Simulation summary

Ge5As2Te8 (space group P-3m1, trigonal) by hybrid DFT (HSE06) => calculated direct gap Eg^dir 0.36 eV
ordered Mg0.2Cd0.8Te (space group I-4m2, tetragonal) by hybrid DFT (HSE06) => calculated direct gap Eg^dir 1.85 eV, calculated band-gap energy (incl. SOC) 1.56 eV
Al3Ca3SbSi2O14 (space group P321, trigonal) by hybrid DFT (HSE06) => calculated direct gap Eg^dir 6.13 eV, calculated band-gap energy (incl. SOC) 5.99 eV
Hg2CdS3 (space group Cmc21) by hybrid DFT (HSE06) => calculated direct gap Eg^dir 1.03 eV, calculated band-gap energy (incl. SOC) 1.02 eV
chalcopyrite CuBSe2 (space group I-42d, tetragonal) by hybrid DFT (HSE06) => calculated direct gap Eg^dir 2.38 eV, calculated band-gap energy (incl. SOC) 2.34 eV, density 5.68 g/cm3, E_compound − E_competing phases -8 meV per atom
HfIn2S3 (space group P2_1/m, monoclinic) by hybrid DFT (HSE06) => calculated direct gap Eg^dir 0.85 eV, calculated band-gap energy (incl. SOC) 0.38 eV
ordered Cd0.2Zn0.8Se (space group I-4m2, tetragonal) by hybrid DFT (HSE06) => calculated direct gap Eg^dir 2.17 eV, calculated band-gap energy (incl. SOC) 2.03 eV [experiment: Cd0.2Zn0.8Se (alloy, zincblende, F-43m): band gap = 2.37 eV (film, 300 K, spectroscopic ellipsometry)]
Ba3Si4P6 (space group P2_1/m, monoclinic) by DFT (r2SCAN) => calculated direct gap Eg^dir 0.69 eV
Ruddlesden-Popper PbBa2O4 by hybrid DFT (HSE06) => calculated direct gap Eg^dir 3.11 eV, calculated band-gap energy (incl. SOC) 2.42 eV [experiment: optical gap = 1.45 eV (from a Tauc plot, at an unstated temperature, by diffuse reflectance, on a powder)]
ZnCu2SiTe2Se2 (space group C2, monoclinic) by hybrid DFT (HSE06) => calculated direct gap Eg^dir 1.48 eV, calculated band-gap energy (incl. SOC) 1.32 eV
ZnHg2S3 (space group Cc, monoclinic) by hybrid DFT (HSE06) => calculated direct gap Eg^dir 1.20 eV, calculated band-gap energy (incl. SOC) 1.19 eV
pyrochlore Hf2Nd2O7 by hybrid DFT (HSE06) (remark: 4f levels left out) => calculated direct gap Eg^dir 5.50 eV, calculated band-gap energy (incl. SOC) 5.41 eV [experiment: band gap = 5.0 eV (single crystal, ultraviolet absorption)]
Sn5V3O12F (space group P63/m) by hybrid DFT (HSE06) => calculated direct gap Eg^dir 3.31 eV
Cu2CdSnTe3S (space group Cm) by HSE06+D3 => calculated direct gap Eg^dir 0.90 eV, calculated band-gap energy (incl. SOC) 0.75 eV, density 6.04 g/cm3, E_compound − E_competing phases 17 meV per atom
Li4Sr3Si2N6 (space group C2/m) by hybrid DFT (HSE06) => calculated direct gap Eg^dir 3.23 eV, calculated band-gap energy (incl. SOC) 3.21 eV
V2Ca3O8 (space group C2/m, monoclinic) by r2SCAN+U => calculated direct gap Eg^dir 4.06 eV [experiment: V2Ca3O8 (R3c): optical gap = 3.5 eV (fundamental absorption boundary, optical absorption)]
V5CuO12 (space group C2, monoclinic) by hybrid DFT (HSE06) => calculated direct gap Eg^dir 1.17 eV
W2SnO8 (space group P2/c, monoclinic) by hybrid DFT (HSE06) => calculated direct gap Eg^dir 4.43 eV, calculated band-gap energy (incl. SOC) 4.34 eV, density 7.53 g/cm3, E_compound − E_competing phases 81 meV per atom
Cs2Te (space group Fm-3m) by r2SCAN+rVV10 => calculated direct gap Eg^dir 2.55 eV [experiment: Cs2Te (Pnma): band gap = 3.3 eV]
hexagonal CrSi2 by DFT-LDA => calculated direct gap Eg^dir 0.52 eV [experiment: smallest direct gap = 0.67 eV (optical absorption)]
ordered In0.5Ga1.5O3 (space group Cm, monoclinic) by hybrid DFT (HSE06) => calculated direct gap Eg^dir 3.76 eV, calculated band-gap energy (incl. SOC) 3.72 eV, density 6.11 g/cm3, E_compound − E_competing phases 23 meV per atom [experiment: In0.5Ga1.5O3 (alloy, monoclinic beta-Ga2O3 type (dominant), C2/m): band gap = 4.55 eV (film)]
monoclinic GeP (space group C2/m, monoclinic) by hybrid DFT (HSE06) => calculated direct gap Eg^dir 1.74 eV, calculated band-gap energy (incl. SOC) 1.50 eV [experiment: band gap = 0.9 eV]
MgK2Cl4 (space group I4/mmm, tetragonal) by hybrid DFT (HSE06) => calculated direct gap Eg^dir 6.63 eV
BaSBr (space group P2_1/c, monoclinic) by hybrid DFT (HSE06) => calculated direct gap Eg^dir 3.16 eV